Simulation summary

Q: What does DFT (r2SCAN) give for the iridium silver zinc silicide IrAgZn₄Si₂ (P6̄m2) (at the lattice parameters of IrRhZn₄Si₂)?
A: The density of states within about 0.2 eV of the Fermi level is 0.222 states/eV per atom.

Q: What does DFT (r2SCAN) give for Ba₃Mg₃Pd₃ZnCd₂ (Cm)?
A: The mean distance from Zn to its 6 nearest neighbours is 2.771 Å and the mean distance from Cd to its 6 nearest neighbours is 2.879 Å.

Task: estimate the DFT-PBEsol result for the hafnium iron nickel silicide HfFeNiSi₂ (I4̄m2).
Answer: volume 13.2 Å³/atom

Task: estimate the hybrid DFT (HSE06) result for the copper mercury gallium selenide CuHg₂GaSe₄ (I4̄).
Answer: calculated smallest direct gap 0.442 eV

Task: estimate the DFT-PBEsol result for CuCd₂As₂O₈ (P1̄).
Answer: lowest optical phonon at the zone centre (negative if imaginary) 67.81 cm⁻¹

Q: What does DFT-PBEsol give for Ti5MoSi2 (P-4m2) (remark: doubtful)?
A: The phonon-limited resistivity at 300 K is 110.4 μΩ cm.

Q: What does PET-OMat-S (machine-learned potential) give for CdHg4Zn3Te8 (P3m1)?
A: The volume is 34.1 Å³/atom.

Q: What does r2SCAN+rVV10 give for AlInSi2S6 (Cm) (-1.2% uniaxial strain along [100])?
A: The calculated smallest direct gap is 1.952 eV.

Q: What does HISS give for TaTiSiC₃ (P3m1)?
A: The volume is 12.4 Å³/atom.

Task: estimate the hybrid DFT (HSE06) result for the magnesium yttrium iridium germanide MgYIr₂Ge₂ (P3̄m1).
Answer: elastic constant C33 178.8 GPa, elastic constant C44 58.74 GPa, Poisson's ratio (Hill average) 0.293, longitudinal speed of sound in a polycrystal 4.508 km/s, transverse speed of sound in a polycrystal 2.440 km/s and elastic Debye temperature 312.8 K

Task: estimate the PBE0 result for CsGaAsH (P3m1).
Answer: calculated smallest direct gap 2.305 eV

Task: estimate the DFT (r2SCAN) result for RuNi₂Ga₃ intermetallic (P4/mmm).
Answer: volume 12.5 Å³/atom

Q: What does r2SCAN+rVV10 give for ordered Cd₀.₅Zn₀.₅S₀.₅Se₀.₅ (R3m) (under uniaxial strain of -1.5% in the [0001] direction)?
A: The calculated smallest direct gap is 1.117 eV.
Experimentally, Cd0.5Zn0.5S0.5Se0.5 (wurtzite, P63mc) has a band gap of 2.45 eV (film, 300 K, optical transmission).

Task: estimate the OFR2 result for Sr₂Ag intermetallic (Pnnm).
Answer: volume 42.1 Å³/atom

Task: estimate the DFT (r2SCAN) result for ordered Al₀.₇₅In₀.₂₅Te (I4̄2m).
Answer: volume 29.8 Å³/atom

Task: estimate the rigid-ion Morse (force field) result for barium germanate (R3̄) (+1% equibiaxial strain in (112̄0)).
Answer: energy relative to the unstrained cell 1.870 meV/atom and mean in-plane stress, positive in tension 2.112 GPa

Task: estimate the AM05 result for cubic tantalum carbide (-0.5% equibiaxial strain in (110)).
Answer: lowest optical phonon at the zone centre (negative if imaginary) 571.2 cm⁻¹

Task: estimate the PET-OMat-S (machine-learned potential) result for tin monoxide (P2₁3).
Answer: mean lattice thermal conductivity at 300 K 4.441 W/(m K) and mean lattice thermal conductivity at 300 K with a single isotope of each element 4.514 W/(m K)

Q: What does PET-OMat-S (machine-learned potential) give for Pb₅C₂Ge₃ (Cm)?
A: The bulk modulus is 47 GPa.

Q: What does PBEsol+DMFT give for the rubidium vanadium bromide RbVBr₆ (C2/m)?
A: The largest lasting moment of a d shell in the paramagnet is 0.160 μB and the largest instantaneous moment of a d shell is 1.667 μB.

Task: estimate the DFT (LDA) result for the lanthanum palladium gallium silicide LaPdGa₂Si (I4mm).
Answer: formation energy -0.81 eV/atom

Q: What does DFT (LDA) give for the lithium beryllium arsenide LiBeAs (P4/nmm) (-3% equibiaxial strain in (100))?
A: The volume is 12.9 Å³/atom.
Experiment gives unstrained LiBeAs (P4/nmm) a volume of 14.57 Å³/atom (diffraction).

Task: estimate the DFT (r2SCAN) result for ZrSn₃S₆Se₂ (R3̄m) (remark: without LO-TO splitting).
Answer: highest zone-center phonon frequency 327 cm-1

Q: What does DFT (r2SCAN) give for ScAgSiSn (Pmmm)?
A: The formation energy is -0.24 eV/atom.

Q: What does hybrid DFT (HSE06) give for the yttrium zirconium oxide Y₂ZrO₃ (I4/mmm)?
A: The volume is 13.1 Å³/atom.

Task: estimate the ωB97X result for the lead mercury tin selenide Pb₂HgSn₃Se₆ (C2/m) (under uniaxial strain of -2% in the [010] direction).
Answer: calculated band gap 4.26 eV

Q: What does GLLB-SC give for ordered Mg₀.₅Zn₀.₅O (P4̄m2)?
A: The calculated smallest direct gap is 4.312 eV.
Measurements on Mg0.5Zn0.5O (alloy, P63mc) find a band gap of 4.5 eV (film).

Task: estimate the DFT-PBEsol result for ScGaAl intermetallic (P4/nmm).
Answer: phonon-limited resistivity at 300 K 24.3 μΩ cm

Q: What does MS-B86bl give for the lutetium zirconium phosphide Lu₂ZrP₃ (I4/mmm)?
A: The calculated band gap is 0.00 eV.

Q: What does PBEsol+D3 give for inverse perovskite Ba3PbO (Pm-3m)?
A: The calculated band gap is 0.00 eV.

Task: estimate the hybrid DFT (HSE06) result for Sr₄Cd intermetallic (Pm3̄m).
Answer: formation energy 0.00 eV/atom

Task: estimate the DFT-PBEsol result for lutetium pyrosilicate (Fd3̄m) (remark: without LO-TO splitting).
Answer: highest zone-center phonon frequency 789 cm-1